## LuYAsSb (space group R3m)
r²SCAN results
bulk modulus B: 74 GPa

## NiPtAl2 (space group P4/mmm), fixed RhPtAl2 cell
GGA-PBEsol results
magnetic moment per atom: 0.0 μB/atom

## Pb5Si3Ge2 (space group Cm)
r²SCAN results
density ρ: 6.928 g/cm^3
mean NN distance: 2.567 Å
a-axis length: 23.17 Å
lattice parameter b: 4.140 Å
cell length c: 6.568 Å
interaxial angle β in the conventional cell: 105.7 °

## La2Ag2Cu (space group C2/m)
PET-MAD-S 1.6 (machine-learned potential) results
cell volume per atom: 25 Å^3/atom

## cubic BAs (space group F-43m)
PET-MAD-S 1.6 (machine-learned potential) results
cell volume per atom: 14 Å^3/atom
lab value: volume = 13.63 Å³/atom (diffraction)

## PdPt4Ni3 (space group I4/mmm), +0.5% biaxial strain in the (110) plane
r²SCAN results
remark: doubtful
cell volume per atom: 14 Å^3/atom

## Fr2Pd2Br3Cl3 (space group R-3m)
r²SCAN results
remark: doubtful: a missing or small moment may come from starting with too little spin, or none
density of electronic states g(E) within roughly 0.2 eV on either side of the Fermi level: 0.249 states/eV per atom

## Ni8AgAl3 (space group P-6m2)
PET-OMat-S (machine-learned potential) results
bulk modulus B: 164 GPa